DFT results

HSE06 predicts that the (100) facet of BiCuSeO (space group P4/nmm) (film 7.7 angstroms in thickness) has an EA of 3.37 eV.

RPBE gives the (11-20) facet of LiNbO3-type lithium tantalate (film 5.1 angstroms in thickness) an EA of 2.31 eV.

In the lab, the (10-10) surface of GaN (P63mc) shows an electron affinity of 4.06 eV ((10-10) face, scanning tunnelling spectroscopy in vacuum). LDA predicts that the (10-10) surface of wurtzite GaN (space group P63mc) (11.0 Å film) has an EA of 4.33 eV.

HSE06 predicts that an atomically thin sheet of SnPtS4 (space group P2/m) (1 layer thick) has an EA of 4.61 eV.

PBEsol predicts that the (0001) facet of beta-tin(IV) nitride (film 6.9 angstroms in thickness) has an EA of 5.05 eV.

LDA gives the (11-20) surface of GaAlNAs (space group P3m1) (7.1 Å film) an EA of 4.19 eV.

revPBE+D3(BJ) predicts that an atomically thin sheet of Ge4H has an EA of 4.22 eV.

r2SCAN gives the (11-20) facet of AlInO3 (space group R3c) (film 10.3 angstroms in thickness) an EA of 4.42 eV.

HSE06@PBE predicts that the (010) facet of Si2GeN4 (space group P21/m) (film 5.9 angstroms in thickness) has an EA of 4.09 eV.

PBE predicts that the (11-20) facet of alpha-bismuth (film 6.9 angstroms in thickness) has an EA of 4.27 eV.

PBEsol gives the (010) facet of SnPb2Mg3Se6 (space group C2/m) (film 12.4 angstroms in thickness) an EA of 3.54 eV.

LDA predicts that an atomically thin sheet of ordered MoS0.5Se1.5 (space group P2/m) (1 layer thick) (remark: doubtful) has an EA of 4.39 eV.

When InSe (layered, R3m) is measured, the electron affinity is 4.45 eV (few layers). PBE0@PBE gives a sheet of InSe (space group R3m) (3 layers) an EA of 4.17 eV.

r2SCAN+rVV10 gives an atomically thin sheet of ZnGeCl6 (space group C2) (N = 2 layers) an EA of 4.99 eV.

LDA gives the (100) surface of SiSn (space group Pmma) (8.3 Å film, hydrogen-capped) an EA of 3.61 eV.

optB88-vdW gives the (11-20) facet of Li2FCl (space group P3m1) (film 10.7 angstroms in thickness) an EA of 2.00 eV.

HSE06@PBE predicts that the (11-20) surface of K4SeTe (space group R-3m) (5.6 Å film) has an EA of 1.59 eV.

PBEsol gives the (11-20) facet of GeSiCSn (space group R3m) (film 7.5 angstroms in thickness) an EA of 4.42 eV.

PBEsol gives the (11-20) facet of Y2ScAlO6 (space group P-6m2) (film 3.5 angstroms in thickness) an EA of 2.32 eV.

vdW-DF2 predicts that the (101) surface of Ba3In2O6 (space group I4/mmm) (12.4 Å film) has an EA of 3.53 eV.

HSE06@PBE predicts that the (111) surface of Tl2SnCl6 (space group Fm-3m) (5.9 Å film) has an EA of 4.30 eV.

rev-vdW-DF2 predicts that the (111) facet of fluorite-type strontium fluoride (film 13.5 angstroms in thickness) has an EA of 1.68 eV.

r2SCAN+rVV10 gives the (010) facet of Na2CoGaO4 (space group C2/m) (film 5.9 angstroms in thickness) an EA of 3.26 eV.

PBEsol gives the (010) facet of AgGaAsBr (space group Cc) (film 8.3 angstroms in thickness) an EA of 3.95 eV.